DFT results

## tetragonal silver gallium aluminum sulfide Ag3Ga2AlS6 (I-4)
PET-OMat-S+D3(BJ) (machine-learned potential) results
shear modulus (Hill average): 18.08 GPa
Young's modulus (Hill average): 49.89 GPa
elastic constant C11: 89.76 GPa
elastic constant C12: 63.32 GPa
elastic constant C13: 60.90 GPa
elastic constant C33: 75.63 GPa

## monoclinic silver cadmium indium selenide AgCdInSe3 (Cm)
GGA-PBEsol results
shear modulus (Hill average): 14.30 GPa
Young's modulus (Hill average): 39.35 GPa
Poisson's ratio (Hill average): 0.376
longitudinal speed of sound in a polycrystal: 3.540 km/s
transverse speed of sound in a polycrystal: 1.579 km/s
elastic Debye temperature: 175.5 K

## tetragonal Ti-Mo-Ru compound Ti5MoRu4 (P4/mmm)
MACE-MPA-0 (machine-learned potential) results
shear modulus (Hill average): 89.05 GPa
Young's modulus (Hill average): 233.9 GPa
elastic constant C11: 384.7 GPa
elastic constant C12: 129.1 GPa
elastic constant C13: 114.6 GPa
elastic constant C33: 395.2 GPa

## tetragonal ordered Hf0.4Zr0.4Ti0.2N (I4mm)
PET-OMat-S (machine-learned potential) results
shear modulus (Hill average): 135.2 GPa
Young's modulus (Hill average): 342.8 GPa
elastic constant C11: 424.1 GPa
elastic constant C12: 200.5 GPa
elastic constant C13: 122.5 GPa
elastic constant C33: 476.6 GPa

## ScAl2Si2 (P-3m1)
PET-OMAD-S (machine-learned potential) results
shear modulus (Hill average): 41.76 GPa
Young's modulus (Hill average): 107.4 GPa
elastic constant C11: 131.2 GPa
elastic constant C12: 65.60 GPa
elastic constant C13: 55.88 GPa
elastic constant C33: 137.2 GPa

## rhombohedral Co-Cu compound Co4Cu (R-3m)
MEAM (force field) results
shear modulus (Hill average): 76.86 GPa
Young's modulus (Hill average): 203.7 GPa
elastic constant C11: 314.8 GPa
elastic constant C12: 143.8 GPa
elastic constant C13: 131.8 GPa
elastic constant C33: 304.5 GPa

## triclinic ordered Ba2VSe2.5S1.5 (P1)
PET-OMat-S (machine-learned potential) results
shear modulus (Hill average): 13.44 GPa
Young's modulus (Hill average): 34.53 GPa
highest zone-centre vibration of the computed cell: 419.8 cm⁻¹
energy of mixing from Ba2VS4 and Ba2VSe4 in the P21/m structure: -8.254 meV/atom
Poisson's ratio (Hill average): 0.285
longitudinal speed of sound in a polycrystal: 3.171 km/s

## monoclinic hafnium telluride Hf5Te8 (C2/m)
MACE-MPA-0 (machine-learned potential) results
shear modulus (Hill average): 28.29 GPa
Young's modulus (Hill average): 70.93 GPa
Poisson's ratio (Hill average): 0.254
longitudinal speed of sound in a polycrystal: 3.189 km/s
transverse speed of sound in a polycrystal: 1.833 km/s
elastic Debye temperature: 197.2 K

## hexagonal ordered Ta0.5Nb1.5CN (P-6m2)
PET-OMat-S (machine-learned potential) results
shear modulus (Hill average): 148.6 GPa
Young's modulus (Hill average): 382.6 GPa
elastic constant C11: 519.5 GPa
elastic constant C12: 190.2 GPa
elastic constant C13: 185.8 GPa
elastic constant C33: 538.8 GPa

## orthorhombic tantalum molybdenum silicide Ta3Mo3Si8 (Amm2)
MACE-MPA-0 (machine-learned potential) results
shear modulus (Hill average): 135.5 GPa
Young's modulus (Hill average): 342.3 GPa
highest zone-centre vibration of the computed cell: 355.4 cm⁻¹
energy of mixing from Mo3Si4 and Ta3Si4 in the I4/mmm structure: -4.493 meV/atom
Poisson's ratio (Hill average): 0.263
longitudinal speed of sound in a polycrystal: 6.964 km/s

## Sr3Al2As4 (C2/m)
PET-OMat-S (machine-learned potential) results
shear modulus (Hill average): 17.09 GPa
Young's modulus (Hill average): 44.29 GPa
highest zone-centre vibration of the computed cell: 362.4 cm⁻¹
Poisson's ratio (Hill average): 0.296
longitudinal speed of sound in a polycrystal: 3.767 km/s
transverse speed of sound in a polycrystal: 2.029 km/s

## Nb2Ni3Al (P63/mmc)
MACE-MPA-0 (machine-learned potential) results
shear modulus (Hill average): 74.24 GPa
Young's modulus (Hill average): 195.1 GPa
elastic constant C11: 289.7 GPa
elastic constant C12: 101.0 GPa
elastic constant C13: 130.0 GPa
elastic constant C33: 271.6 GPa

## orthorhombic ordered MgHfSb0.25As0.75 (Amm2)
PET-OMat-S (machine-learned potential) results
shear modulus (Hill average): 30.52 GPa
Young's modulus (Hill average): 79.85 GPa
highest zone-centre vibration of the computed cell: 299.8 cm⁻¹
energy of mixing from MgHfSb and MgHfAs in the I4/mmm structure: 15.73 meV/atom
Poisson's ratio (Hill average): 0.308
longitudinal speed of sound in a polycrystal: 3.807 km/s

## rhombohedral Ba-Pt-Ga compound BaPtGa2 (R-3m)
SevenNet-l3i5 (machine-learned potential) results
shear modulus (Hill average): 17.30 GPa
Young's modulus (Hill average): 47.47 GPa
elastic constant C11: 112.5 GPa
elastic constant C12: 70.87 GPa
elastic constant C13: 33.23 GPa
elastic constant C33: 80.26 GPa

## tetragonal Pd-Ni compound Pd4Ni5 (I4/mmm)
PET-OMat-S (machine-learned potential) results
shear modulus (Hill average): 68.02 GPa
Young's modulus (Hill average): 181.1 GPa
elastic constant C11: 291.6 GPa
elastic constant C12: 95.34 GPa
elastic constant C13: 150.2 GPa
elastic constant C33: 237.2 GPa

## tetragonal Cr-Mn-Al compound Cr2Mn3Al (P4/mmm)
MACE-MPA-0 (machine-learned potential) results
shear modulus (Hill average): 108.3 GPa
Young's modulus (Hill average): 261.9 GPa
elastic constant C11: 257.0 GPa
elastic constant C12: 87.03 GPa
elastic constant C13: 84.79 GPa
elastic constant C33: 329.6 GPa

## SrIn2O4 (Fd-3m)
HSE results
shear modulus (Hill average): 34.85 GPa
Young's modulus (Hill average): 96.03 GPa
elastic constant C11: 152.7 GPa
elastic constant C12: 119.8 GPa
elastic constant C44: 57.31 GPa
Poisson's ratio (Hill average): 0.378

## V3Cu (Cmmm)
PET-MAD-S 1.6 (machine-learned potential) results
shear modulus (Hill average): 44.52 GPa
Young's modulus (Hill average): 122.0 GPa
Poisson's ratio (Hill average): 0.370
longitudinal speed of sound in a polycrystal: 5.549 km/s
transverse speed of sound in a polycrystal: 2.519 km/s
elastic Debye temperature: 361.4 K

## orthorhombic ordered Cu2ZnSi0.5Ge0.5Se4 (Amm2)
PET-OMAD-S+D3(BJ) (machine-learned potential) results
shear modulus (Hill average): 27.21 GPa
Young's modulus (Hill average): 72.95 GPa
highest zone-centre vibration of the computed cell: 408.8 cm⁻¹
energy of mixing from Cu2ZnGeSe4 and Cu2ZnSiSe4 in the I-42m structure: 0.929 meV/atom
Poisson's ratio (Hill average): 0.341
longitudinal speed of sound in a polycrystal: 4.446 km/s

## orthorhombic Fe-Ni compound Fe3Ni5 (Cmmm)
PET-OMat-S (machine-learned potential) results
shear modulus (Hill average): 87.31 GPa
Young's modulus (Hill average): 222.4 GPa
highest zone-centre vibration of the computed cell: 284.0 cm⁻¹
Poisson's ratio (Hill average): 0.273
longitudinal speed of sound in a polycrystal: 5.700 km/s
transverse speed of sound in a polycrystal: 3.183 km/s

## orthorhombic Al4Au2PtPdCa2 (Amm2)
PET-MAD-S 1.6 (machine-learned potential) results
shear modulus (Hill average): 29.17 GPa
Young's modulus (Hill average): 78.90 GPa
highest zone-centre vibration of the computed cell: 345.5 cm⁻¹
energy of mixing from CaPtAuAl2 and CaPdAuAl2 in the I4mm structure: 0.539 meV/atom
Poisson's ratio (Hill average): 0.352
longitudinal speed of sound in a polycrystal: 4.138 km/s

## orthorhombic hafnium zirconium aluminum nitride HfZr2AlN (Cmcm)
PET-OMAD-S (machine-learned potential) results
shear modulus (Hill average): 76.88 GPa
Young's modulus (Hill average): 192.2 GPa
highest zone-centre vibration of the computed cell: 528.4 cm⁻¹
energy of mixing from Hf3AlN and Zr3AlN in the Cmcm structure: 2.860 meV/atom
Poisson's ratio (Hill average): 0.250
longitudinal speed of sound in a polycrystal: 5.398 km/s

## VGeO4 (I41md)
GGA-PBEsol results
shear modulus (Hill average): 116.5 GPa
Young's modulus (Hill average): 300.6 GPa
elastic constant C11: 459.1 GPa
elastic constant C12: 25.05 GPa
elastic constant C13: 196.3 GPa
elastic constant C33: 425.9 GPa

## tetragonal Sc-Mo-Al compound ScMo2Al4 (I4/mmm)
MACE-MPA-0 (machine-learned potential) results
shear modulus (Hill average): 64.75 GPa
Young's modulus (Hill average): 165.2 GPa
elastic constant C11: 186.4 GPa
elastic constant C12: 96.04 GPa
elastic constant C13: 64.79 GPa
elastic constant C33: 287.0 GPa

## monoclinic ordered CdTe0.25Se0.5S0.25 (Cm)
SevenNet-l3i5 (machine-learned potential) results
shear modulus (Hill average): 12.97 GPa
Young's modulus (Hill average): 35.40 GPa
highest zone-centre vibration of the computed cell: 235.8 cm⁻¹
energy of mixing from Cd2SeS and Cd2TeSe in the Pmc21 structure: 11.01 meV/atom
Poisson's ratio (Hill average): 0.365
longitudinal speed of sound in a polycrystal: 3.410 km/s

## orthorhombic Y-Co-Ga compound Y2Co2Ga (Cmmm)
MACE-MPA-0 (machine-learned potential) results
shear modulus (Hill average): 39.69 GPa
Young's modulus (Hill average): 102.7 GPa
Poisson's ratio (Hill average): 0.294
longitudinal speed of sound in a polycrystal: 4.662 km/s
transverse speed of sound in a polycrystal: 2.518 km/s
elastic Debye temperature: 311.4 K

## orthorhombic Fe-Ni compound Fe2Ni (Pnma)
EAM (force field) results
remark: doubtful: it relaxed to a cell whose proportions differ from the given one's by over 8%
shear modulus (Hill average): 103.4 GPa
Young's modulus (Hill average): 267.0 GPa
Poisson's ratio (Hill average): 0.291
longitudinal speed of sound in a polycrystal: 6.398 km/s
transverse speed of sound in a polycrystal: 3.474 km/s
elastic Debye temperature: 518.8 K
experimental value: Fe2Ni (alloy, Fm-3m): Debye temperature 372.7 K (from elastic constants, from ultrasonic elastic constants at 298 K)

## PtNi6 (R-3)
EAM (force field) results
shear modulus (Hill average): 77.98 GPa
Young's modulus (Hill average): 206.8 GPa
elastic constant C11: 327.6 GPa
elastic constant C12: 146.2 GPa
elastic constant C13: 122.9 GPa
elastic constant C33: 347.2 GPa

## cubic calcium rhodium boride Ca2Rh6B (Fm-3m)
PET-OMAD-S (machine-learned potential) results
shear modulus (Hill average): 69.46 GPa
Young's modulus (Hill average): 183.1 GPa
elastic constant C11: 245.5 GPa
elastic constant C12: 128.8 GPa
elastic constant C44: 78.04 GPa
Poisson's ratio (Hill average): 0.318

## LiNbO3-type ZnSnO3 (R3c)
rigid-ion Morse (force field) results
shear modulus (Hill average): 97.82 GPa
Young's modulus (Hill average): 248.4 GPa
elastic constant C11: 311.4 GPa
elastic constant C12: 112.5 GPa
elastic constant C13: 116.7 GPa
elastic constant C33: 305.6 GPa

## TaPt3Ni (C2/c)
SevenNet-0 (machine-learned potential) results
shear modulus (Hill average): 50.18 GPa
Young's modulus (Hill average): 139.9 GPa
Poisson's ratio (Hill average): 0.394
longitudinal speed of sound in a polycrystal: 3.989 km/s
transverse speed of sound in a polycrystal: 1.668 km/s
elastic Debye temperature: 226.8 K

## orthorhombic Sc-Hf-Zr-Ti compound ScHfZr2Ti4 (Amm2)
MACE-MPA-0 (machine-learned potential) results
shear modulus (Hill average): 37.95 GPa
Young's modulus (Hill average): 101.7 GPa
highest zone-centre vibration of the computed cell: 193.8 cm⁻¹
energy of mixing from ScHfZr6 and ScHfTi6 in the Amm2 structure: 19.29 meV/atom
Poisson's ratio (Hill average): 0.340
longitudinal speed of sound in a polycrystal: 5.032 km/s